barium orthotellurate (space group P21/c, No. 14), (11-1)-oriented surface by DFT-r2SCAN → valence band maximum below the vacuum level 3.44 eV
niobium gallium silicide (NbGaSi) (space group I41/amd, No. 141) by r2SCAN+D4 → magnetization M 0.00 μB per atom
TlBaLaSi3O9 (space group P-1), (010) surface by DFT-r2SCAN → valence band maximum below the vacuum level 5.93 eV
CoAl(BO3)2 (space group P2/c, No. 13), (10-2)-oriented surface, nonmagnetic calculation by DFT-r2SCAN → γ_surf 1.61 J m-2
Bi4Ta2O11 (space group P-1) by DFT-HSE06 → calculated lowest direct bandgap 4.14 eV, D_calc 9.16 g/cm³, energy relative to competing phases -1 meV atom⁻¹ [expt.: Bi4Ta2O11 (phase not stated): density 9.306 g/cm³ (from XRD lattice parameters)]
lutetium aluminum oxide (Lu3AlO6) (space group Ia-3, No. 206) by DFT-r2SCAN → D_calc 8.60 g/cm³, energy relative to competing phases 140 meV atom⁻¹, cohesive energy (E_coh) 6.96 eV atom⁻¹
intermetallic TiNiZn2 (space group F-43m, No. 216) by r2SCAN, from the Fermi surface → average plasma frequency 2.89 eV
Ba2AgReN4 (space group P21/m) by DFT-r2SCAN → calculated lowest direct bandgap 1.66 eV
intermetallic Cs2Au3 (space group Immm, No. 71) by rev-vdW-DF2 → V/N 31.4 A^3/atom
rubidium tin oxide (Rb4SnO4) (space group P212121, No. 19), start: r²SCAN by GW (G0W0 from r2SCAN) → calculated band gap E_g 4.82 eV
r-BS (space group R-3m) by r2SCAN+rVV10 → elastic shear modulus 49 GPa, Young modulus 115 GPa
RuOsGa2Al2 (space group P4mm) by DFT-r2SCAN → magnetization M 0.00 μB per atom
LaLuTi2O7 (space group P21) by r2SCAN+U → E_form -3.61 eV atom⁻¹
iron oxide (Fe5O8) (space group Cc, No. 9) by r2SCAN+U → D_calc 4.86 g/cm³, energy relative to competing phases 84 meV atom⁻¹
gadolinium molybdenum oxide (GdMoO4) (space group C2/c, No. 15) by r2SCAN+U → V/N 12.6 A^3/atom
CaI2Cl4 (space group Imma, No. 74) by HSEsol → calculated lowest direct bandgap 2.34 eV, calculated band-gap energy (incl. SOC) 2.20 eV, D_calc 2.96 g/cm³, energy relative to competing phases 75 meV atom⁻¹
MgMnV(BO3)2 (space group Pnn2, No. 34) by DFT-r2SCAN → E_form -2.50 eV atom⁻¹
zinc hafnium oxide (ZnHfO3) (space group R-3c, No. 167) by DFT-r2SCAN → magnetization M 0.00 μB per atom
Mg2Fe3Si3N8 (space group C2, No. 5) by DFT-r2SCAN → E_form -0.83 eV atom⁻¹
CsSrAsSe4 (space group P21, No. 4) by r2SCAN+rVV10 → elastic shear modulus 9 GPa, Young modulus 22 GPa
magnesium zinc phosphide (MgZn2P2) (space group P-3m1, No. 164) by r2SCAN+rVV10 → B_0 82 GPa
barium iridium boride (BaIr4B4) (space group P42/n, No. 86) by r2SCAN, with independent particles → imaginary refractive index k of the film at 193 nm 1.70, Re(ñ) of the film at 193 nm 1.97, thickness giving an optical density (OD) of 3 at a wavelength of 193 nm 62 nm
double perovskite Sr2InSbO6 by DFT-HSE06 → calculated band gap E_g 3.63 eV [expt.: band gap 4.2 eV (powder, diffuse reflectance)]
titanium germanide (Ti3Ge) (space group Cmcm, No. 63) by DFT-r2SCAN → D_calc 5.60 g/cm³, energy relative to competing phases 47 meV atom⁻¹, cohesive energy (E_coh) 4.94 eV atom⁻¹, electronic density of states at the Fermi level N(E_F) 0.48 per eV per atom
scandium tin selenide (Sc2SnSe4) (space group Cmcm, No. 63) by r2SCAN+rVV10 → V/N 24.1 A^3/atom
YIn11N12 (space group Cmc21) by DFT-r2SCAN → ε_∞ (r2SCAN) 8.13
thallium iodide (TlI2) (space group P21/c, No. 14), (100)-oriented surface by r2SCAN+rVV10 → γ_surf 0.19 J m-2
wolframite-type InVO4 (space group P2/c) by an independent-particle absorption spectrum (r2SCAN, shifted to G0W0's gap) → calculated absorption onset offset E_onset − E_g 0.04 eV, Δn at 589 nm 0.238, RI at 589 nm 2.53
rhodium silver phosphide (Rh4AgP12) (space group Im-3, No. 204) by r2SCAN+rVV10 → E_form -0.55 eV atom⁻¹
lithium gallium telluride (space group Pna21, No. 33) by Meep, on r2SCAN+rVV10 with the gap of HSE06 → extinction ratio of the wire grid at 248 nm 47.7 dB, wire-grid transmission for the passed polarisation at 248 nm 39 %
Lu2Mn2O7 (space group Fd-3m), temperature: 300 by Boltzmann equation in the hybrid HSE06 (remark: without scattering by spins) → average lattice thermal conductivity at 300 K from the Boltzmann transport equation (HSE06) 3.69 W/m-K, smallest eigenvalue of κ_lat (HSE06, phonon BTE, T = 300 K) 3.69 W/m-K, max/min LTC anisotropy at 300 K (DFT-HSE06 + BTE) 1.00
calcium bismuth oxide (CaBi2O4) (space group P-1, No. 2) by DFT-HSE06 → calculated band gap E_g 3.93 eV